At the PBEsol level, double perovskite Ba₂NiWO₆ shows a volume of 13 Å^3/atom. In experiments on it, the volume is 13.11 Å³/atom (diffraction).
According to PET-MAD-S 1.6 (machine-learned potential), Be1 Li1 Sb1 in P6₃mc, no. 186 has a volume of 17 Å^3/atom. Measurements on Be1 Li1 Sb1 (P63mc) find a volume of 16.78 Å³/atom (diffraction).
At the PBE level, zinc-blende InSb in F-43m (-1% biaxial strain in the (111) plane) shows a volume of 36 Å^3/atom. In experiments on unstrained InSb (F-43m), the volume is 34.12 Å³/atom (diffraction).
According to PET-OMat-S (machine-learned potential), Ag1 As2 Cu1 Li4 in R3m, no. 160 has a volume of 15 Å^3/atom.
At the PBE level, ordered MgSe₀.₇₅Te₀.₂₅ in P3m1, no. 156 shows a volume of 29 Å^3/atom.
At the PBE level, rutile NiF₂ in P4₂/mnm, no. 136 (remark: doubtful: it relaxed to a cell whose proportions differ from the given one's by over 8%) shows a volume of 12 Å^3/atom. In the lab, it shows a volume of 11.11 Å³/atom (diffraction).
According to RPBE, ordered Si₀.₅Ge₀.₅ in P6₃/mmc, no. 194 has a volume of 19 Å^3/atom.
According to PBEsol, Al1 C2 Cd1 Ti4 in P6̄m2, no. 187 (+1.6% equibiaxial strain in (101̄0)) has a volume of 14 Å^3/atom.
According to PBE, Ni2PtPd in P4/mmm has a volume of 13 Å^3/atom.
At the MACE-MPA-0 (machine-learned potential) level, Mo2MnB2 in P4/mbm (remark: not the ground state) shows a volume of 10 Å^3/atom.
According to PBEsol, ordered Ta₀.₂Nb₀.₈N in P6̄m2, no. 187 (-1% uniaxial strain parallel to [112̄0]) has a volume of 11 Å^3/atom.
According to vdW-DF-C09, MgZnO2 in Ima2 (+0.75% uniaxial strain along [010]) has a volume of 12 Å^3/atom.
According to MACE-MPA-0 (machine-learned potential), ordered Ga₀.₅Al₁.₅O₃ in R3, no. 146 (+1.5% equibiaxial strain in (0001)) has a volume of 9 Å^3/atom.
According to PET-OMat-S+D3(BJ) (machine-learned potential), Au1 I1 in P4₂/ncm, no. 138 (+1.5% equibiaxial strain in (001)) has a volume of 32 Å^3/atom. In the lab, unstrained Au1 I1 (P42/ncm) shows a volume of 32.48 Å³/atom (diffraction).
According to PBE, H2 Nb1 Sc1 in Pmmm, no. 47 (+2.4% uniaxial strain parallel to [100]) has a volume of 12 Å^3/atom.
According to PBEsol, FeB-type HfSi in Pnma has a volume of 17 Å^3/atom. As measured, it has a volume of 16.97 Å³/atom (diffraction).